First-principles data

- MnFe6Al5 [Cmmm]: PBEsol (remark: doubtful) net moment 0.4 μB per atom
- Cu2 Mn1 Rh5 [I4/mmm], (100) in-plane biaxial strain of +1.6%: r²SCAN volume 13 Å³ per atom
- Hf1 Mn2 O9 Pb3 [P-3m1]: LDA+U largest spin moment on one atom 2.915 μB
- Al1 As2 Ga4 Sb3 [Imm2], (100) in-plane biaxial strain of -2%: HSE06 lattice constant a 4.264 Å, lattice constant b 20.61 Å, lattice constant c 5.834 Å, density 5.316 g/cm³, mean distance to the nearest neighbour 2.500 Å, shortest distance from As to its first shell of neighbours 2.430 Å
- Co1 Nb1 Ta2 Zr2 [C2/m]: SCAN (remark: doubtful: it includes the strain energy of another functional's geometry) energy of formation -0.1 eV per atom
- Ca1 Co1 F5 [C2/m], (001) in-plane biaxial strain of -3%: r²SCAN largest spin moment on one atom 3.212 μB, mean in-plane stress, positive in tension -8.267 GPa
- Hg2 Mg1 Se1 Te3 Zn1 [Pmm2]: HSE06 theoretical band gap 1.0 eV
- carbon diselenide [Pbcn], under 6 GPa: r2SCAN+D3(BJ) volume 21 Å³ per atom
- Fe6 Ta1 Zn1 [P4/mmm]: PET-OMat-S (machine-learned potential) (remark: without LO-TO splitting) top optical phonon 281 cm⁻¹
- Co1 Cu1 Ru2 Ta4 [Amm2]: PBEsol net moment 0.0 μB per atom
- Ag9 Cu1 [C2/m]: r²SCAN shortest distance from Cu to its first shell of neighbours 2.771 Å, longest distance from Cu to its first shell of neighbours 2.916 Å
- Cu1 Sb2 Sn6 [P-62m]: revTPSS (remark: doubtful: it includes the strain energy of another functional's geometry) energy of formation 0.0 eV per atom
- Co3 Mo1 Pt3 Ti1 [P-4m2]: vdW-DF2 density of states within about 0.2 eV of the Fermi level 0.908 states/eV per atom, spin polarisation near the Fermi level -41.24 %, largest spin moment on one atom 1.340 μB
- Ge5 Ni2 Pt3 Ti5 [C2], under 10 GPa: SOGGA theoretical smallest direct gap 0.875 eV
- Br2 Cs1 Na1 [P4/nmm], biaxially strained by +1.5% in the (001) plane, cell otherwise fixed: mTASK (remark: doubtful) hole mass (harmonic mean over directions) 1.681 m_e
- SrMnZnP [P4/nmm]: MACE-MPA-0 (machine-learned potential) volume 20 Å³ per atom
- Bi2 Ga2 S3 Te3 [Pm]: r2SCAN+D3(BJ) (remark: doubtful: the gap is so narrow that the bands may be inverted) mean electron mass 0.19 electron masses
- selenium [Cmme], under 4.5 GPa: HSE06+D3(BJ) (remark: doubtful: the cell's symmetry or starting geometry may have kept it from a lower structure) volume 21 Å³ per atom [measured: Se (P21/c) at ambient pressure: volume 29.25 Å³/atom (150 K, diffraction)]
- C$_{18}$H$_{10}$Cl$_{2}$Bi$_{2}$ [P2$_{1}$/c]: vdW-DF3-opt2 theoretical band gap 2.6 eV
- Te [Pm-3m], at 1.5 GPa: r²SCAN volume 32 Å³ per atom [measured: Te (P3121) at ambient pressure: volume 33.94 Å³/atom (diffraction)]
- Li7 O6 Ta1 [R3], (10-10) in-plane biaxial strain of +1%: r2SCAN-L (remark: doubtful) mean electron mass 2.71 electron masses
- B4 Pt1 V3 [Pmmm], (001) in-plane biaxial strain of +3%: LAK theoretical band gap 0.0 eV
- As1 B1 O1 V1 [P4/nmm]: HSEsol net moment 0.7 μB per atom
- Co5 Ge6 Pd3 Sn2 Sr4 [Fmm2]: PBEsol (remark: doubtful) net moment 0.1 μB per atom
- Ba2 O6 Pb1 W1 [C2/m]: PBEsol mean distance from the Pb site to its 6 nearest neighbours 2.477 Å
- Hf7 N4 Ta1 [P3m1]: r²SCAN volume 15 Å³ per atom
- Hg3 S2 Se1 [P-4m2]: Stillinger-Weber (force field) (remark: without LO-TO splitting) top optical phonon 346 cm⁻¹
- Al4 In2 P1 Sb5 [Cm], (001) in-plane biaxial strain of -2.4%: r²SCAN energy relative to the unstrained cell 13.41 meV/atom, mean in-plane stress, positive in tension -3.104 GPa
- Fe4 Hg1 Ta1 [F-43m], fixed TaFe$_{4}$Zn cell: MACE-MPA-0 (machine-learned potential) shear modulus (Hill average) 100.7 GPa, Young's modulus (Hill average) 270.3 GPa, elastic constant C11 404.2 GPa, elastic constant C12 226.9 GPa, elastic constant C44 109.6 GPa, Poisson's ratio (Hill average) 0.343
- Mg3 Ni4 Sr2 Zn3 [P6/mmm]: PET-OMat-S (machine-learned potential) (remark: without LO-TO splitting) top optical phonon 375 cm⁻¹
- Co7 Cr1 [P4/mmm], (001) in-plane biaxial strain of +1.5%: TASK net moment 1.9 μB per atom
- Ni1 Ta5 [P4/mmm]: r²SCAN lattice constant a 3.259 Å, lattice constant c 9.503 Å, density 15.85 g/cm³, mean distance to the nearest neighbour 2.778 Å, shortest distance from Ni to another atom 2.725 Å